Computed values

Compound	Symmetry	Functional	Remark	Result	expt.
SmPO4	P6422	DFT (r2SCAN)	4f levels left out	∂E_g/∂p 48.5 meV/GPa; theoretical ∂E_g/∂(ln V) -5.34 eV; theoretical slope of the minimum direct gap vs. ln(V/V_0) -5.34 eV; modulus of hydrostatic compression 110 GPa	SmPO4 (P21/c): bulk modulus 127 GPa (polycrystal)
monoclinic Mg(ClO₄)₂·2H₂O	C2/m, no. 12	r²SCAN+rVV10	-	∂E_g/∂p 87.9 meV/GPa; theoretical ∂E_g/∂(ln V) -1.61 eV; theoretical slope of the minimum direct gap vs. ln(V/V_0) -2.26 eV; modulus of hydrostatic compression 18.3 GPa	-
monoclinic Sr₂CaSnTe₄	P2/m, no. 10	r²SCAN+rVV10	-	∂E_g/∂p -104 meV/GPa; theoretical ∂E_g/∂(ln V) 4.13 eV; theoretical slope of the minimum direct gap vs. ln(V/V_0) -0.06 eV; modulus of hydrostatic compression 39.8 GPa	-
La2TiO5	Pnma	DFT (r2SCAN)	-	∂E_g/∂p 9.6 meV/GPa; theoretical ∂E_g/∂(ln V) -1.18 eV; theoretical slope of the minimum direct gap vs. ln(V/V_0) -1.45 eV; modulus of hydrostatic compression 123 GPa	-
monoclinic VO₃	C2/m, no. 12	r²SCAN+rVV10	-	∂E_g/∂p 103 meV/GPa; theoretical ∂E_g/∂(ln V) -1.28 eV; theoretical slope of the minimum direct gap vs. ln(V/V_0) -1.22 eV; d ln M/d ln V 0.01; modulus of hydrostatic compression 12.4 GPa	-
triclinic C₁₄H₁₁LiO₄	P1̄, no. 2	r²SCAN+rVV10	-	∂E_g/∂p -156 meV/GPa; theoretical ∂E_g/∂(ln V) 1.77 eV; theoretical slope of the minimum direct gap vs. ln(V/V_0) 1.58 eV; modulus of hydrostatic compression 11.3 GPa	-
Sr4Ti3VO12	I4/mmm	r²SCAN+U	-	∂E_g/∂p -9.1 meV/GPa; theoretical ∂E_g/∂(ln V) 1.72 eV; d ln M/d ln V 0.44; modulus of hydrostatic compression 189 GPa	-
K2TlGdI6	C2	r²SCAN+rVV10	-	∂E_g/∂p -70.8 meV/GPa; theoretical ∂E_g/∂(ln V) 0.62 eV; theoretical slope of the minimum direct gap vs. ln(V/V_0) 0.78 eV; d ln M/d ln V 0.00; modulus of hydrostatic compression 8.7 GPa	-
double perovskite Ba₂YOsO₆	-	DFT (r2SCAN)	-	∂E_g/∂p -12.9 meV/GPa; theoretical ∂E_g/∂(ln V) 1.98 eV; theoretical slope of the minimum direct gap vs. ln(V/V_0) 1.59 eV; d ln M/d ln V 0.18; modulus of hydrostatic compression 153 GPa	-
monoclinic BaCr(AsO₄)₂	C2/m, no. 12	r²SCAN+U	-	∂E_g/∂p 4.3 meV/GPa; theoretical ∂E_g/∂(ln V) -0.24 eV; theoretical slope of the minimum direct gap vs. ln(V/V_0) -0.23 eV; d ln M/d ln V 0.18; modulus of hydrostatic compression 56.3 GPa	-
trigonal La₆Ge₂VS₁₄	P3, no. 143	DFT (r2SCAN)	-	∂E_g/∂p -10.6 meV/GPa; theoretical ∂E_g/∂(ln V) 0.68 eV; theoretical slope of the minimum direct gap vs. ln(V/V_0) 0.59 eV; d ln M/d ln V 0.04; modulus of hydrostatic compression 63.7 GPa	-
rhombohedral CoGa(BO₃)₂	R3̄, no. 148	r²SCAN+U	-	∂E_g/∂p 17.5 meV/GPa; theoretical ∂E_g/∂(ln V) -3.86 eV; theoretical slope of the minimum direct gap vs. ln(V/V_0) -3.77 eV; modulus of hydrostatic compression 220 GPa	-
rhombohedral Ca₂Zr₇O₁₆	R3̄, no. 148	DFT (r2SCAN)	-	∂E_g/∂p 2.5 meV/GPa; theoretical ∂E_g/∂(ln V) -0.46 eV; theoretical slope of the minimum direct gap vs. ln(V/V_0) 0.75 eV; modulus of hydrostatic compression 185 GPa	-
orthorhombic AgPdSbSe₃	P2₁2₁2₁, no. 19	r²SCAN+rVV10	-	∂E_g/∂p -40.6 meV/GPa; theoretical ∂E_g/∂(ln V) 1.46 eV; theoretical slope of the minimum direct gap vs. ln(V/V_0) 1.73 eV; modulus of hydrostatic compression 35.9 GPa	-
orthorhombic ordered GaAl₂O₅	Pnnm, no. 58	DFT (r2SCAN)	-	∂E_g/∂p 23.1 meV/GPa; theoretical ∂E_g/∂(ln V) -3.77 eV; theoretical slope of the minimum direct gap vs. ln(V/V_0) -3.84 eV; modulus of hydrostatic compression 163 GPa	-
orthorhombic AgPS	Pnma, no. 62	DFT (r2SCAN)	-	∂E_g/∂p -4.1 meV/GPa; theoretical ∂E_g/∂(ln V) 0.24 eV; theoretical slope of the minimum direct gap vs. ln(V/V_0) -1.66 eV; modulus of hydrostatic compression 59.0 GPa	-
Ag3CuSe2	I4132	DFT (r2SCAN)	-	∂E_g/∂p -2.3 meV/GPa; theoretical ∂E_g/∂(ln V) 0.11 eV; theoretical slope of the minimum direct gap vs. ln(V/V_0) 0.11 eV; modulus of hydrostatic compression 49.3 GPa	-
tetragonal HfSnO₄	I4̄m2, no. 119	DFT (r2SCAN)	-	∂E_g/∂p 42.5 meV/GPa; theoretical ∂E_g/∂(ln V) -7.75 eV; theoretical slope of the minimum direct gap vs. ln(V/V_0) -9.75 eV; modulus of hydrostatic compression 182 GPa	-
tetragonal Sr₄BiPO	I4mm, no. 107	r²SCAN+rVV10	-	∂E_g/∂p -24.1 meV/GPa; theoretical ∂E_g/∂(ln V) 1.10 eV; theoretical slope of the minimum direct gap vs. ln(V/V_0) 1.23 eV; modulus of hydrostatic compression 45.7 GPa	-
hexagonal BeSe	P6₃/mmc, no. 194	DFT (r2SCAN)	-	∂E_g/∂p -9.0 meV/GPa; theoretical ∂E_g/∂(ln V) 0.83 eV; theoretical slope of the minimum direct gap vs. ln(V/V_0) -1.70 eV; modulus of hydrostatic compression 92.5 GPa	BeSe (zincblende, F-43m): bulk modulus 92 GPa
monoclinic Th₂(BO₄)(PO₄)	P2₁/c, no. 14	DFT (r2SCAN)	-	∂E_g/∂p 30.8 meV/GPa; theoretical ∂E_g/∂(ln V) -4.36 eV; theoretical slope of the minimum direct gap vs. ln(V/V_0) -4.45 eV; modulus of hydrostatic compression 142 GPa	-
trigonal ordered W₀.₂₅Mo₀.₇₅TeSe	P3m1, no. 156	r²SCAN+rVV10	-	∂E_g/∂p 53.2 meV/GPa; theoretical ∂E_g/∂(ln V) -1.96 eV; theoretical slope of the minimum direct gap vs. ln(V/V_0) -1.96 eV; modulus of hydrostatic compression 36.8 GPa	-
monoclinic CrTaMoO₆	C2/c, no. 15	r²SCAN+U	-	∂E_g/∂p -1.3 meV/GPa; theoretical ∂E_g/∂(ln V) 0.29 eV; theoretical slope of the minimum direct gap vs. ln(V/V_0) 0.21 eV; d ln M/d ln V 0.22; modulus of hydrostatic compression 226 GPa	-
hexagonal SrO	P6₃/mmc, no. 194	DFT (r2SCAN)	-	∂E_g/∂p 1.5 meV/GPa; theoretical ∂E_g/∂(ln V) -0.14 eV; theoretical slope of the minimum direct gap vs. ln(V/V_0) 0.27 eV; modulus of hydrostatic compression 92.1 GPa	SrO (rock salt, Fm-3m): bulk modulus 91.21 GPa (single crystal, 298 K, adiabatic, ultrasonic pulse)
orthorhombic K₂ZnTe₂	Ibam, no. 72	r²SCAN+rVV10	-	∂E_g/∂p -39.6 meV/GPa; theoretical ∂E_g/∂(ln V) 0.83 eV; theoretical slope of the minimum direct gap vs. ln(V/V_0) 0.48 eV; modulus of hydrostatic compression 20.9 GPa	-
orthorhombic SrSc₂O₄	Cmcm, no. 63	DFT (r2SCAN)	-	∂E_g/∂p -4.6 meV/GPa; theoretical ∂E_g/∂(ln V) 0.71 eV; theoretical slope of the minimum direct gap vs. ln(V/V_0) 0.84 eV; modulus of hydrostatic compression 155 GPa	-
Mg3PN	Pm-3m	DFT (r2SCAN)	-	∂E_g/∂p -5.8 meV/GPa; theoretical ∂E_g/∂(ln V) 0.58 eV; theoretical slope of the minimum direct gap vs. ln(V/V_0) 0.58 eV; modulus of hydrostatic compression 100 GPa	-
C6H12N2O7P2	P-1	r²SCAN+rVV10	-	∂E_g/∂p -64.3 meV/GPa; theoretical ∂E_g/∂(ln V) 1.69 eV; theoretical slope of the minimum direct gap vs. ln(V/V_0) 1.77 eV; modulus of hydrostatic compression 26.3 GPa	-
columbite-type MgV₂O₆	-	DFT (r2SCAN)	-	∂E_g/∂p -3.6 meV/GPa; theoretical ∂E_g/∂(ln V) 0.54 eV; theoretical slope of the minimum direct gap vs. ln(V/V_0) 0.44 eV; modulus of hydrostatic compression 149 GPa	-
orthorhombic SrZrO₃	Pnma, no. 62	DFT (r2SCAN)	-	∂E_g/∂p 17.7 meV/GPa; theoretical ∂E_g/∂(ln V) -2.83 eV; theoretical slope of the minimum direct gap vs. ln(V/V_0) -3.22 eV; modulus of hydrostatic compression 160 GPa	bulk modulus 157 GPa (powder, quoted from McKnight et al. and Knight and Bull)
tetragonal ZnInAlSe₄	I4̄, no. 82	r²SCAN+rVV10	-	∂E_g/∂p 54.5 meV/GPa; theoretical ∂E_g/∂(ln V) -2.39 eV; theoretical slope of the minimum direct gap vs. ln(V/V_0) -2.39 eV; modulus of hydrostatic compression 43.8 GPa	-
tetragonal La₄Si₂O₇Se₃	I4₁/amd, no. 141	DFT (r2SCAN)	-	∂E_g/∂p 18.7 meV/GPa; theoretical ∂E_g/∂(ln V) -1.97 eV; theoretical slope of the minimum direct gap vs. ln(V/V_0) -1.88 eV; modulus of hydrostatic compression 105 GPa	-